NaInTe2 in P-3m1 by PBEsol -> theoretical band gap 0.34 eV
Ba3MgTe4 in Pm-3m by mBJ -> theoretical band gap 0.59 eV
Ti5Mo in P-3m1 by HSE06 -> theoretical band gap 0.00 eV
TaNbW2 in Fm-3m by HISS -> theoretical band gap 0.00 eV
bulk Janus 3R-MoSSe, +1.5% biaxial strain in (0001), no Poisson relaxation by evGW0@PBEsol (remark: doubtful: the step to a band edge, which was taken from another method's bands, may not hold here) -> theoretical band gap 1.12 eV; vs observed: MoSSe (P3m1): optical gap 1.78 eV (film, 1 layer, 0 K, photoluminescence of the neutral exciton)
Zn4S2SeTe in R3m by SCAN -> theoretical band gap 0.68 eV
CaCuAl4Ge2 in R-3m by r²SCAN+rVV10+SOC -> theoretical band gap 0.00 eV
Al4SnSiS2 in I-4 by r²SCAN-L -> theoretical band gap 1.00 eV
Ti2SnS5Se in P3m1 by HSE06 -> theoretical band gap 0.31 eV
Fr2NaGaCl3F3 in Fmm2 by r²SCANh -> theoretical band gap 4.99 eV
LaAuS2 in R-3m by vdW-DF3-opt2 -> theoretical band gap 2.15 eV
Co2Pt2IrAl in P4mm by HSE06 -> theoretical band gap 0.00 eV
Li2MgCdSb2 in P-4m2 by r²SCAN+D3(BJ) -> theoretical band gap 1.40 eV
AgNaSn2I6 in R3 by SCAN+rVV10 -> theoretical band gap 1.98 eV
Ga3NP2 in Imm2, +1.6% biaxial strain in the (001) plane, other dimensions held by B1WC -> theoretical band gap 1.12 eV
β-gallium(II) sulfide in P63/mmc, +1.2% shear, axes [1-100] and [0001] by evGW0@r²SCAN -> theoretical band gap 2.91 eV; vs observed: unstrained GaS (hexagonal, P63/mmc): band gap 2.59 eV (indirect)